In the lab, Si0.75Ge0.25 (diamond-type random alloy, Fd-3m) shows a highest zone-centre phonon of 502 cm⁻¹ (film, 300 K, Raman scattering).
Q: What does DFT (r2SCAN) give for Si3Ge (C2/m) (remark: without LO-TO splitting)?
A: The maximum zone-center phonon frequency (no LO-TO splitting) is 501 cm⁻¹.

Task: estimate the PET-OMat-S (machine-learned potential) result for scandium aluminate (ScAlO3) (Pmc2_1).
Answer: minimum optical phonon frequency ω_min at the Γ point (imaginary modes negative) 118.4 cm⁻¹

Task: estimate the DFT (r2SCAN) result for zinc-blende GaAs (F-43m) (+2% biaxial strain in the (110) plane, other dimensions held).
Answer: total energy per atom referenced to zero strain 9.482 meV/atom and average in-plane stress (tensile positive) 3.321 GPa

Q: What does PBEsol+SOC give for Co3AlNi2 (P3m1)?
A: The net magnetic moment μ is 0.85 μB per atom.

Task: estimate the DFT (LDA) result for MgPbSe2 (P-3m1).
Answer: E_form -0.84 eV/atom

Task: estimate the DFT (PBEsol) result for silver indium telluride (AgInTe2) (R-3m) (at the lattice parameters of AgBiTe2).
Answer: Fermi velocity averaged over the Fermi surface 6.127 10⁵ m/s

Task: estimate the hybrid DFT (HSE06) result for TaAu3 (I4/mmm).
Answer: average DOS within approximately ±0.2 eV of the Fermi level 0.301 states/eV per atom and Fermi velocity averaged over the Fermi surface 6.472 10⁵ m/s

Q: What does DFT (PBEsol) give for CaScAu2Ga2 (P-3m1) (pressurized to 4 GPa) (remark: without LO-TO splitting)?
A: The maximum zone-center phonon frequency (no LO-TO splitting) is 243 cm⁻¹.

Task: estimate the hybrid DFT (HSE06) result for Lu3ScB8 (P6/mmm) (ε_biax = +2% in the (11-20) plane).
Answer: atomic volume 11.3 Å3/atom

Task: estimate the vdW-DF-cx result for Ta3Au (Cmmm).
Answer: average DOS within approximately ±0.2 eV of the Fermi level 0.796 states/eV per atom and Fermi velocity averaged over the Fermi surface 4.064 10⁵ m/s

Task: estimate the DFT (PBEsol) result for Cd2GeSiAs4 (I-4) (pressurized to 1.5 GPa).
Answer: minimum optical phonon frequency ω_min at the Γ point (imaginary modes negative) 39.50 cm⁻¹

Q: What does DFT (r2SCAN) give for HfZrZnIn (I4/mmm) (pressurized to 10 GPa)?
A: The relative volume variation is -7.621 %.

Q: What does PET-MAD-S 1.6 (machine-learned potential) give for NaBiSeTe (R3m)?
A: The E_form is -0.75 eV/atom.

Task: estimate the rev-vdW-DF2 result for Cs4Mg2Pb2As3P (Fmm2).
Answer: average DOS within approximately ±0.4 eV of the Fermi level 0.220 states/eV per atom

Q: What does DFT (LDA) give for Sb3GaN2As2 (Cmm2) (on the lattice of In3GaN2As2)?
A: The average DOS within approximately ±0.2 eV of the Fermi level is 0.326 states/eV per atom.

Q: What does vdW-DF2 give for Cs2MgH4 (I4/mmm) (remark: without LO-TO splitting)?
A: The maximum zone-center phonon frequency (no LO-TO splitting) is 1008 cm⁻¹.